First-principles data

crystal  space group  case  method  remark  result  experiment
FrYO$_{2}$  P6$_{3}$/mmc, No. 194  -  DFT (r2SCAN)  -  lowest optical phonon at the zone centre (negative if imaginary) 33.54 cm⁻¹; mean electronic relative permittivity 4.029; long-wavelength refractive index (mean over directions) 2.007; birefringence (extraordinary less ordinary index) -0.063  -
ZrPtS$_{3}$Te  P3m1, No. 156  at the lattice parameters of ZrHfS$_{3}$Te  r2SCAN+rVV10  -  computed band gap 0.0 eV  -
NaGaSi  P6$_{3}$/mmc, No. 194  -  DFT-PBEsol  -  bulk modulus 39 GPa  -
AlIn$_{3}$O$_{4}$F$_{4}$  P3m1, No. 156  -  DFT (r2SCAN)  -  hole mass (harmonic mean over directions) 3.964 m_e; shear modulus (Hill average) 36.61 GPa; Young's modulus (Hill average) 100.0 GPa; highest zone-centre vibration of the computed cell 693.4 cm⁻¹; Poisson's ratio (Hill average) 0.366; longitudinal speed of sound in a polycrystal 5.913 km/s  -
Li$_{3}$Te  Pm$\bar{3}$m, No. 221  at the lattice parameters of Ag$_{3}$Te  DFT-PBEsol  -  density of states within about 0.2 eV of the Fermi level 0.184 states/eV per atom; Drude plasma energy (mean over directions) 3.696 eV; resistivity times mean free path, ρλ (mean over directions) 26.60 10⁻¹⁶ Ω m²  -
ordered K$_{2}$S$_{0.5}$Se$_{0.5}$  P4/mmm, No. 123  -  DFT (r2SCAN)  doubtful  hole mass (harmonic mean over directions) 3.138 m_e  -
ordered HgS$_{0.25}$Te$_{0.75}$  Cm, No. 8  at the lattice parameters of Cd$_{4}$STe$_{3}$  optB88-vdW  -  computed band gap 0.0 eV  -
RuAl3  Pmmn  -  PBEsol+DMFT  -  largest lasting moment of a d shell in the paramagnet 0.117 μB; largest instantaneous moment of a d shell 1.464 μB; mass enhancement of the quasiparticles 1.109  -
Al$_{2}$CO  R$\bar{3}$m, No. 166  -  MS0  -  volume 10 Å³ per atom  -
Nb2CN  Pmma  -  r2SCAN+SOC  -  volume 11 Å³ per atom  -
CsRbP$_{2}$F$_{8}$  C2, No. 5  at the lattice parameters of CsRbAs$_{2}$F$_{8}$  DFT (r2SCAN)  -  computed band gap 5.0 eV  -
BaNaAuF$_{6}$  C2, No. 5  -  DFT-PBEsol  without LO-TO splitting  highest zone-center phonon 624 cm⁻¹  -
NbMn4In  F-43m  -  HSE12s  -  elastic constant C44 71.68 GPa; largest spin moment on one atom 4.301 μB; Poisson's ratio (Hill average) 0.164; longitudinal speed of sound in a polycrystal 5.023 km/s; transverse speed of sound in a polycrystal 3.185 km/s; elastic Debye temperature 392.5 K  -
RbCl$_{2}$  C2/m, No. 12  -  hybrid DFT (HSE06)  -  computed smallest direct gap 4.157 eV  -
Hf$_{2}$Co$_{3}$Al  R$\bar{3}$m, No. 166  -  hybrid DFT (HSE06)  -  elastic constant C33 365.7 GPa; elastic constant C44 54.61 GPa; Poisson's ratio (Hill average) 0.288; longitudinal speed of sound in a polycrystal 5.138 km/s; transverse speed of sound in a polycrystal 2.803 km/s; elastic Debye temperature 386.9 K  -
BN  Fmm2, No. 42  sheared by +4.5% between the [001] and [100] axes  hybrid DFT (HSE06)  -  computed smallest direct gap 5.920 eV  BN (hexagonal (layered), P63/mmc): smallest direct gap = 6.42 eV (film, 300 K, photocurrent excitation spectroscopy)
Sr4CoCuAg2N2  I4/mmm  -  vdW-DF-cx  -  magnetic moment 0.1 μB per atom  -
SnPtS$_{2}$Te$_{2}$  P2/m, No. 10  under uniaxial strain of -3.6% in the [100] direction, other dimensions fixed  rVV10  doubtful: it relaxed to a cell whose proportions differ from the given one's by over 8%  lowest optical phonon at the zone centre (negative if imaginary) 71.56 cm⁻¹  -
Sn$_{3}$S$_{5}$Se  P31m, No. 157  under biaxial strain of -1.5% in the (0001) plane  rVV10  -  lowest optical phonon at the zone centre (negative if imaginary) 60.18 cm⁻¹  -
KInO2  R3m  on the lattice of KScO2  hybrid DFT (HSE06)  -  computed band gap 4.1 eV  -
TaMnIrNi  Pmmm, No. 47  at the lattice parameters of VMnIrNi  DFT (LDA)  -  density of states within about 0.2 eV of the Fermi level 0.859 states/eV per atom; mean Fermi velocity 3.206 10⁵ m/s; spin polarisation near the Fermi level 3.11 %; largest spin moment on one atom 1.446 μB  -
IrPtSn$_{4}$  P4/mmm, No. 123  -  RPA@r2SCAN  -  energy of mixing from PtSn2 and IrSn2 in the Fm-3m structure -27.22 meV/atom  -
ScSi$_{2}$  P6/mmm, No. 191  -  DFT (r2SCAN)  -  volume 17 Å³ per atom  volume = 14.97 Å³/atom (diffraction)
Sn$_{3}$P$_{4}$  P$\bar{4}$3m, No. 215  at the lattice parameters of Ge$_{3}$P$_{4}$  LAK  -  computed smallest direct gap 0.874 eV  -